Calculated properties

HgHfSe2 (R-3m)
functional: r2SCAN+rVV10
volume per atom: 26.8 Å3/atom

Li4UO5 (I4/m, no. 87)
functional: GGA-PBEsol
volume per atom: 9.8 Å3/atom

NaCrTiO4 (P2/m, no. 10)
functional: DFT-LDA
volume per atom: 11.1 Å3/atom

NaMn2SbTe (P1)
functional: r2SCAN+rVV10
volume per atom: 26.9 Å3/atom

Ca2Pb (Pnma)
functional: GGA-PBE
volume per atom: 33.0 Å3/atom

BaAl3Si3 (Pm-3n, no. 223)
functional: r²SCAN
volume per atom: 24.4 Å3/atom

TbCo2Si2 (I4/mmm, no. 139)
functional: GGA-PBE
volume per atom: 14.8 Å3/atom
measured: volume 14.82 Å³/atom (diffraction)

BaMn2F6 (C2/m)
functional: r2SCAN+U
volume per atom: 17.2 Å3/atom

Cs2PbSn (C2/c, no. 15)
functional: r²SCAN
volume per atom: 50.3 Å3/atom

elpasolite Rb2KFeF6
functional: PBE0
volume per atom: 17.9 Å3/atom
measured: volume 17.44 Å³/atom (293 K, diffraction)

KAgHgS2 (I-4m2, no. 119)
functional: r²SCAN
volume per atom: 24.4 Å3/atom

Np2Pt3Si4 (Amm2, no. 38)
functional: r²SCAN
volume per atom: 18.1 Å3/atom

NaLiLu2O4 (I-4m2)
functional: HSE
volume per atom: 12.4 Å3/atom

beta-SrSi2 (I41/amd)
functional: r²SCAN
volume per atom: 22.8 Å3/atom
measured: volume 22.63 Å³/atom (diffraction)

LaPtAu (Pmma, no. 51)
functional: r2SCAN+rVV10
volume per atom: 23.0 Å3/atom

Zr3Ti2Ga3 (P63/mcm)
functional: r²SCAN
volume per atom: 18.7 Å3/atom
measured: volume 18.94 Å³/atom (diffraction)

LiMgAlH6 (P2, no. 3)
functional: r²SCAN
volume per atom: 9.0 Å3/atom

FeNiB2 (Pmmn)
functional: r²SCAN
volume per atom: 8.0 Å3/atom

NaLaMg4P4 (P2/c, no. 13)
functional: r²SCAN
volume per atom: 22.3 Å3/atom

U7Si2As (Aea2, no. 41)
functional: r²SCAN
volume per atom: 21.2 Å3/atom

VSb2 (Pnnm)
functional: r²SCAN
volume per atom: 24.0 Å3/atom
measured: VSb2 (I4/mcm): volume 20.18 Å³/atom (293 K, diffraction)

NaSrP (P-62m, no. 189)
functional: r²SCAN
volume per atom: 25.4 Å3/atom

K2MgBeF6 (Fm-3m)
functional: r²SCAN
volume per atom: 11.2 Å3/atom

Nb5VSn2 (P-4m2, no. 115), treated as non-magnetic
functional: GGA-PBE
volume per atom: 18.3 Å3/atom